LiBr in F-43m was studied in r²SCAN+rVV10, where its atomic volume equals 24.4 Å³ per atom. In experiments on LiBr (Fm-3m), the volume is 20.81 Å³/atom (diffraction).

monoclinic ordered Rb0.6K0.4I in No. 12 was studied in r²SCAN, where its atomic volume equals 54.1 Å³ per atom.

monoclinic CoFeMo2N4 in No. 11 was studied in r²SCAN, where its atomic volume equals 9.7 Å³ per atom.

Within r²SCAN+U, orthorhombic LiCrTcO4 in No. 51 is found to have an atomic volume of 10.5 Å³ per atom.